Q: What does DFT-PBEsol give for ordered Ta0.25Nb0.75Ni2 (space group P3m1, trigonal)?
A: The DOS near EF (about ±0.4 eV) is 1.309 states/eV per atom.

Q: What does DFT-PBEsol give for R-niobium pentoxide (space group C2/m, monoclinic) (-2% biaxial strain in the (010) plane)?
A: The calculated band gap Eg is 1.93 eV.
In experiments on unstrained Nb2O5 (U3O8 type), the band gap is 3.3 eV.

Task: estimate the EAM (force field) result for Ni3Pt2Fe3 (space group P-4m2, tetragonal).
Answer: cell volume per atom 11.7 Å3/atom

Task: estimate the DFT-r2SCAN result for A15 V3Au (space group Pm-3n) (+1% uniaxial strain along [001], other dimensions held).
Answer: DOS near EF (about ±0.2 eV) 1.603 states/eV per atom, strain energy 1.561 meV/atom and uniaxial normal stress (compression negative) 3.777 GPa

Q: What does DFT-HSE06 give for CdNa2SiSeS3 (space group Cmc2_1, orthorhombic)?
A: The mass density is 3.418 g cm⁻³, the average distance from each atom to its closest neighbor is 2.418 Å, the cell parameter a is 10.26 Å, the length of lattice vector b is 10.53 Å and the lattice parameter c is 6.507 Å.

Task: estimate the DFT-HSE06 result for β-cristobalite silica (space group I-42d, tetragonal) (+4.5% shear strain between [100] and [001]).
Answer: calculated band gap Eg 7.46 eV
In experiments on unstrained SiO2 (amorphous, fused silica), the band gap is 9.0 eV (298 K).

Task: estimate the MACE-MPA-0 (machine-learned potential) result for NiCaPH (space group P6_3mc, hexagonal).
Answer: lowest zone-center optical phonon frequency (negative if imaginary) 74.78 cm-1

Q: What does DFT-HSE06 give for Rb3KBe2Pb2 (space group Pm)?
A: The calculated lowest direct band-gap energy E_dir is 0.693 eV.

Q: What does DFT-PBEsol give for Cr5CuSe8 (space group F-43m, cubic)?
A: The E_form is -0.43 eV per atom.

Task: estimate the rev-vdW-DF2 result for Pt2TiNbS8 (space group C2/m, monoclinic).
Answer: DOS near EF (about ±0.4 eV) 0.305 states/eV per atom

Task: estimate the DFT (LDA) result for Ag3TiHf (space group P4mm, tetragonal) (remark: doubtful: it includes the strain energy of another functional's geometry).
Answer: E_form -0.07 eV per atom

Q: What does DFT-PBEsol give for MnLiCs2H6 (space group P-3m1, trigonal)?
A: The polycrystalline transverse sound velocity is 1.728 km s⁻¹ and the Debye temperature from elastic constants is 228.1 K.

Q: What does DFT-PBEsol give for Al8Fe4La (space group I4/mmm, tetragonal) (-2.25% biaxial strain in the (001) plane, other dimensions held)?
A: The DOS near EF (about ±0.4 eV) is 0.627 states/eV per atom, the DOS spin polarization near EF is -26.63 %, the maximum atom-resolved spin moment is 1.360 μB, the magneto-crystalline anisotropy energy per atom (positive values indicate an easy axis) is -0.097 meV/atom, the uniaxial magnetocrystalline anisotropy constant Ku (positive for easy axis) is -1.103 MJ/m³ and the atomic orbital magnetic moment (most magnetic element) is 0.043 μB.

Task: estimate the TPSS result for CaIrO3-type gallium oxide (space group Cmcm, orthorhombic).
Answer: calculated lowest direct band-gap energy E_dir 1.670 eV
As measured, Ga2O3 (β, C2/m) has a smallest direct gap of 4.9 eV (ARPES).

Task: estimate the EV93 result for Ag3CoSc4 (space group P4/mmm, tetragonal) (+3.6% uniaxial strain along [001]).
Answer: total magnetic moment per atom 0.06 μB/atom

Task: estimate the MACE-MPA-0 (machine-learned potential) result for TiTa3CN3 (space group P3m1).
Answer: bulk modulus B 307 GPa

Q: What does DFT-r2SCAN give for ZnK2CdF6 (space group P4/mmm) (at 3 GPa)?
A: The cell volume per atom is 14.7 Å3/atom.

Q: What does DFT-r2SCAN give for Al2RhNiIr2 (space group P4mm, tetragonal) (at 5 GPa)?
A: The calculated band gap Eg is 0.00 eV.

Task: estimate the DFT (LDA) result for orthorhombic CuSrO2.
Answer: total magnetic moment per atom 0.00 μB/atom

Task: estimate the rigid-ion Morse (force field) result for ZnSr2Ba3O6 (space group C2, monoclinic).
Answer: cell volume per atom 17.9 Å3/atom

Task: estimate the DFT-r2SCAN result for Al3In2NSb4 (space group R3m, rhombohedral).
Answer: E_form -0.04 eV per atom

Task: estimate the DFT-r2SCAN result for stannite-type copper zinc germanium sulfide (+1% uniaxial strain along [001]).
Answer: E_onset (α = 10 μm⁻¹) 1.873 eV, spectral reflectance at 589 nm 26.48 %, optical constant n at 589 nm 2.985, 589 nm extinction coefficient 0.601, optical constant n at 193 nm 2.469 and 193 nm extinction coefficient 1.541
Experimentally, unstrained Cu2ZnGeS4 (I-4) has a refractive index of 2.65 (at 886 nm, variable-angle spectroscopic ellipsometry).

Task: estimate the DFT-PBEsol result for In2Gd (space group P6/mmm, hexagonal).
Answer: E_form -0.50 eV per atom

Task: estimate the PET-MAD-S 1.6 (machine-learned potential) result for Al3InSb3As (space group P3m1, trigonal) (+1% biaxial strain in the (11-20) plane).
Answer: strain energy 1.835 meV/atom and average of the two in-plane principal stresses (tension taken as positive) 1.015 GPa

Q: What does DFT-PBEsol give for HfTi7B4N4 (space group Cm) (on the lattice of HfSn7B4N4) (remark: doubtful: a control may not isolate what it is meant to, or may not be quite as described)?
A: The DOS near EF (about ±0.4 eV) is 0.491 states/eV per atom.

Task: estimate the HSE06+D3 result for beta-indium monoselenide.
Answer: cell volume per atom 30.2 Å3/atom

Q: What does DFT-PBEsol give for Co2TiP2 (space group I4/mmm, tetragonal)?
A: The mass density is 6.442 g cm⁻³, the average distance from each atom to its closest neighbor is 2.278 Å, the cell parameter a is 3.570 Å, the lattice parameter c is 9.212 Å and the average distance from the Ti site to its 16 nearest neighbors is 2.831 Å.

Q: What does MACE-MPA-0 (machine-learned potential) give for Al3Mo13 (space group Amm2)?
A: The GH is 92.29 GPa, the Hill-averaged Young's modulus is 247.3 GPa, the ν_VRH is 0.340, the longitudinal acoustic velocity (polycrystalline average) is 6.554 km s⁻¹, the polycrystalline transverse sound velocity is 3.228 km s⁻¹ and the Debye temperature from elastic constants is 432.2 K.

Task: estimate the DFT-PBEsol result for skutterudite Ru4LaSb12 (+1.5% uniaxial strain along [001]).
Answer: cell volume per atom 23.6 Å3/atom

Q: What does r²SCAN+rVV10 give for Ag2O (silver oxide) (space group R-3m, rhombohedral)?
A: The DOS near EF (about ±0.2 eV) is 0.666 states/eV per atom.

Task: estimate the rev-vdW-DF2 result for ScBN2 (space group P3m1) (remark: doubtful: the gap is so narrow that the bands may be crossed or inverted).
Answer: calculated band gap Eg 0.12 eV

Q: What does optB88-vdW give for Sn6H16O4P2 (space group P-1, triclinic) (+1.5% biaxial strain in the (100) plane)?
A: The harmonic mean of the directional hole effective masses is 1.401 m_0.